Li3P (P63/mmc): calculated and measured properties

### Volume
| source | value | notes |
|---|---|---|
| HSE06+D3 | 13.15 Å³/atom | calculated |
| DFT-LDA | 13.69 Å³/atom | calculated |
| expt. | 14.63 Å³/atom | 167 K, diffraction |

### Density
| source | value | notes |
|---|---|---|
| HSE06+D3 | 1.63 g/cm³ | calculated |
| DFT-LDA | 1.57 g/cm³ | calculated |
| expt. | 1.44 g/cm³ | hexagonal, calculated from X-ray cell |